Calculated properties

1. NaGd(SeO$_{4}$)$_{2}$ [#2]: r²SCAN volume 14 Å³/atom
2. MgTiCoRh [#216]: r²SCAN volume 14 Å³/atom
3. Ti5Co [Cmcm]: r²SCAN volume 16 Å³/atom
4. S [C2221]: r²SCAN+rVV10 volume 25 Å³/atom; vs lab value: S (Fddd): volume 25.76 Å³/atom (298 K, diffraction)
5. Ba$_{2}$Sn$_{2}$Sb$_{2}$As [#12]: r²SCAN+rVV10 volume 34 Å³/atom
6. CrCo2Pt3 [Cmmm]: r²SCAN volume 14 Å³/atom
7. Y$_{4}$SiI$_{5}$ [#12]: r²SCAN+rVV10 volume 33 Å³/atom
8. C$_{4}$HF$_{3}$N$_{2}$O [#14]: r²SCAN+rVV10 volume 11 Å³/atom; vs lab value: volume 11.40 Å³/atom (120 K, diffraction)
9. K2US3 [C2/m]: r²SCAN+rVV10 volume 27 Å³/atom
10. BaLa$_{2}$CoO$_{5}$ [#71]: r²SCAN+U volume 16 Å³/atom
11. Bi4SnS7 [Cm]: r²SCAN+rVV10 volume 25 Å³/atom
12. K3Mg2US6 [C2/m, monoclinic]: r²SCAN volume 24 Å³/atom